{"compound": "WC-type NbN", "space_group": "P-6m2", "system": "-1.6% biaxial strain in the (10-10) plane", "method": "DFT-PBE", "remark": "without LO-TO splitting", "maximum zone-center phonon frequency (no LO-TO splitting) [cm⁻¹]": 557}
{"compound": "wurtzite InSb", "space_group": "P63mc", "method": "DFT-PBEsol", "volume per atom [Å3/atom]": 34.7, "experiment": "InSb (F-43m): volume = 33.85 Å³/atom (diffraction)"}
{"compound": "K2ClBr", "space_group": "R-3m, No. 166", "system": "ε_biax = -3% in the (0001) plane", "method": "DFT-PBEsol", "out-of-plane strain normal to (0001) [%]": 3.181}
{"compound": "SnSiO4", "space_group": "R-3m", "method": "DFT (r2SCAN)", "average electron effective mass [m_0]": 0.58}
{"compound": "AuGaNBr", "space_group": "R3m", "system": "on the lattice of AuGaNCl", "method": "rSCAN", "calculated band-gap energy [eV]": 0.00}
{"compound": "YGa5N6", "space_group": "C2/m, No. 12", "method": "DFT-PBE", "volumetric mass density [g/cc]": 6.711, "average nearest-neighbor distance ⟨d_NN⟩ [Å]": 2.077, "unit-cell parameter a [Å]": 13.44, "b-axis lattice constant [Å]": 3.150, "cell parameter along the c axis [Å]": 6.276, "angle between the a and c axes of the conventional cell [deg]": 103.7}
{"compound": "hexagonal MoP", "method": "SCAN", "formation energy per atom [eV atom⁻¹]": -0.66}
{"compound": "SnCdSSe", "system": "isolated sheet", "method": "hybrid DFT (HSE06)", "remark": "doubtful", "VBM depth below vacuum [eV]": 4.11}
{"compound": "Ba4Mg2P3Cl3", "space_group": "C2/m, No. 12", "method": "DFT-PBEsol", "volumetric mass density [g/cc]": 3.540, "average nearest-neighbor distance ⟨d_NN⟩ [Å]": 2.763, "unit-cell parameter a [Å]": 18.42, "b-axis lattice constant [Å]": 4.394, "cell parameter along the c axis [Å]": 9.546, "angle between the a and c axes of the conventional cell [deg]": 104.5}
{"compound": "HfSnSi2O8", "space_group": "I-4m2, No. 119", "method": "DFT (r2SCAN)", "average electron effective mass [m_0]": 0.43}
{"compound": "HfTiSO", "space_group": "P3m1", "method": "SevenNet-0 (machine-learned potential)", "c44 [GPa]": 30.72, "polycrystalline Poisson's ratio ν (Hill average)": 0.296, "longitudinal acoustic velocity (polycrystalline average) [km s⁻¹]": 4.428, "v_t (polycrystal) [km s⁻¹]": 2.382, "Debye temperature from elastic wave velocities [K]": 330.5}
{"compound": "wurtzite AlAs", "space_group": "P63mc", "method": "PW91", "calculated smallest direct gap [eV]": 1.704, "experiment": "AlAs (F-43m): smallest direct gap = 3.1 eV (0 K, at zone centre)"}
{"compound": "MgPdO2", "space_group": "R-3m, No. 166", "method": "DFT (r2SCAN)", "remark": "without LO-TO splitting", "maximum zone-center phonon frequency (no LO-TO splitting) [cm⁻¹]": 495}
{"compound": "Ag4In", "space_group": "P-6m2", "method": "DFT (r2SCAN)", "DOS near E_F (about ±0.2 eV) [states/eV per atom]": 0.236}
{"compound": "2H-WS2", "space_group": "P63/mmc", "system": "-2.25% uniaxial strain along [11-20], other dimensions held", "method": "SevenNet-l3i5+D3(BJ) (machine-learned potential)", "lowest Γ-point phonon frequency excluding acoustic modes (imaginary reported as negative) [cm⁻¹]": 20.83}
{"compound": "HfMoCSi", "space_group": "R3m, No. 160", "method": "PET-MAD-S 1.6 (machine-learned potential)", "lowest Γ-point phonon frequency excluding acoustic modes (imaginary reported as negative) [cm⁻¹]": 150.6}
{"compound": "YScAlN3", "space_group": "P3m1", "method": "DFT-PBEsol", "volume per atom [Å3/atom]": 11.2}
{"compound": "BiSb5Te9", "system": "isolated sheet, uniaxial Δa/a_0 = +0.5%, with a the shortest lattice vector", "method": "DFT-PBE", "in-plane lateral strain [%]": -0.119}
{"compound": "MnAu", "space_group": "Pm-3m, No. 221", "method": "DFT-PBE", "DOS near E_F (about ±0.4 eV) [states/eV per atom]": 0.582, "largest local spin magnetic moment μ_spin [Bohr magnetons]": 3.925, "experiment": "MnAu (CsCl type, tetragonally distorted at room temperature, P4/mmm): ordered moment = 4.6 μB (for Mn, extrapolated to 0 K)"}
{"compound": "NaAu5", "space_group": "P6/mmm, No. 191", "method": "WC", "electronic density of states at the Fermi level N(E_F) [states/eV per atom]": 0.232}
{"compound": "CoFe2O4", "space_group": "Fd-3m, No. 227", "system": "at 5 gigapascals", "method": "revTPSS", "magnetic moment per atom [Bohr magnetons per atom]": 0.71, "experiment": "CoFe2O4 (spinel, Fd-3m) at ambient pressure: saturation moment per atom = 0.529 μB (0 K)"}
{"compound": "RbNiP3O9", "space_group": "R3", "system": "on the lattice of KNiP3O9", "method": "optB86b-vdW+U", "calculated band-gap energy [eV]": 4.51}
{"compound": "MgZn4O5", "space_group": "I-4m2, No. 119", "method": "DFT-PBEsol", "calculated band-gap energy [eV]": 0.99, "experiment": "Zn0.8Mg0.2O (alloy, wurtzite, P63mc): optical gap = 3.75 eV (film, 300 K, nominal composition, Mg fraction 0.1725 by EDX, Tauc plot of absorption)"}
{"compound": "ZrTiTa2Si2", "space_group": "Amm2, No. 38", "method": "SCAN", "DOS near E_F (about ±0.2 eV) [states/eV per atom]": 0.788}